Calculated properties

We ran PBEsol on C3Nb2Ti (space group No. 164) (remark: without LO-TO splitting) and found that its maximum zone-center phonon frequency (no LO-TO splitting) is 645 cm^-1.
We ran PBEsol on Ni2Si2Y (space group No. 139) (remark: without LO-TO splitting) and found that its maximum zone-center phonon frequency (no LO-TO splitting) is 400 cm^-1.
When MoAl3 (space group Pm-3m) is calculated with SevenNet-0 (machine-learned potential) (remark: without LO-TO splitting), the maximum zone-center phonon frequency (no LO-TO splitting) is 199 cm^-1.
When cubic boron monoarsenide (-2.4% equibiaxial strain in (111)) is calculated with PBEsol (remark: without LO-TO splitting), the maximum zone-center phonon frequency (no LO-TO splitting) is 733 cm^-1. When unstrained BAs (zinc blende, F-43m) is measured, the highest zone-centre phonon is 698 cm⁻¹ (single crystal, 294 K, Raman spectroscopy).
We ran PET-OMAD-S (machine-learned potential) on Ti2RuCu (space group P4/mmm) (remark: without LO-TO splitting) and found that its maximum zone-center phonon frequency (no LO-TO splitting) is 315 cm^-1.
When CuRu2 (space group No. 164) is calculated with PBEsol (remark: without LO-TO splitting), the maximum zone-center phonon frequency (no LO-TO splitting) is 266 cm^-1.
When HgMgSe2 (space group No. 156) is calculated with PBEsol (remark: without LO-TO splitting), the maximum zone-center phonon frequency (no LO-TO splitting) is 270 cm^-1.
We ran MACE-MPA-0 (machine-learned potential) on HfN4V2Zr (space group No. 123) (remark: without LO-TO splitting) and found that its maximum zone-center phonon frequency (no LO-TO splitting) is 534 cm^-1.